Task: estimate the TM result for D019 Fe3Ga (-3% biaxial strain in the (0001) plane).
Answer: computed VBM–CBM gap 0.00 eV

Task: estimate the BEEF-vdW result for orthorhombic GeSiC (space group Ima2) (at 1.5 GPa).
Answer: density of states within about 0.2 eV of the Fermi energy 0.391 states/eV per atom

Task: estimate the DFT (r2SCAN) result for tetragonal MgPd5Ga2 (space group I4/mmm) (on the lattice of MgPd5Cd2).
Answer: bulk elastic modulus 92 GPa

Task: estimate the PET-OMat-S+D3(BJ) (machine-learned potential) result for tetragonal K5AgO2Se (space group P4/mmm) (+1% uniaxial strain along [001]).
Answer: atomic volume 28.3 Å3/atom

Q: What does DFT (r2SCAN) give for tetragonal TiCo4Ge3 (space group I4/mmm) (+2.4% biaxial strain in the (001) plane)?
A: The net spin moment is 0.48 μB/atom.

Task: estimate the hybrid DFT (HSE06) result for monoclinic Cd2Ge3 (space group C2/m).
Answer: atomic volume 21.0 Å3/atom

Task: estimate the OFR2 result for orthorhombic MoTiSe4 (space group Cmmm).
Answer: density of states within about 0.2 eV of the Fermi energy 0.762 states/eV per atom

Q: What does DFT (PBEsol) give for tetragonal Hg2Zn2SeTe3 (space group P-4m2)?
A: The modulus of rigidity (Hill average) is 17.84 GPa, the VRH-averaged elastic modulus E is 47.67 GPa, the C11 is 75.63 GPa, the C12 is 28.75 GPa, the C13 is 41.06 GPa and the C33 is 62.27 GPa.

Task: estimate the DD-r²SCANH result for orthorhombic TeSeO4 (space group Ima2) (-4.5% biaxial strain in the (100) plane).
Answer: computed smallest direct gap 4.548 eV

Q: What does rMS-RPBEl give for hexagonal IrNi5 (space group P-62m) (-1.5% biaxial strain in the (0001) plane)?
A: The density of states within about 0.2 eV of the Fermi energy is 1.295 states/eV per atom, the near-E_F spin polarization is -48.57 % and the largest atomic spin magnetic moment is 0.768 μB.

As measured, unstrained C2N4O4S3 (C2/c) has a volume of 15.61 Å³/atom (293 K, diffraction).
Task: estimate the r²SCAN+D3(BJ) result for C2N4O4S3 (space group C2/c) (-1% biaxial strain in the (001) plane).
Answer: atomic volume 14.7 Å3/atom

Task: estimate the DFT (PBEsol) result for orthorhombic SbGaO3 (space group Pnma).
Answer: electron effective mass 1.18 m_0

Task: estimate the PET-OMat-S (machine-learned potential) result for tetragonal Pd4Ni (space group I4/mmm).
Answer: bulk elastic modulus 165 GPa

Q: What does DFT (PBEsol) give for tetragonal Pt5CdSi (space group P4/mmm)?
A: The atomic volume is 15.6 Å3/atom.

Q: What does DFT (r2SCAN) give for Zr2Mo2CrC5 (space group R3m) (+2% uniaxial strain along [0001])?
A: The atomic volume is 11.1 Å3/atom.

Task: estimate the DFT (r2SCAN) result for monoclinic Na2CuF4 (space group P21/c) (+2.4% biaxial strain in the (010) plane, other dimensions held).
Answer: net spin moment 0.14 μB/atom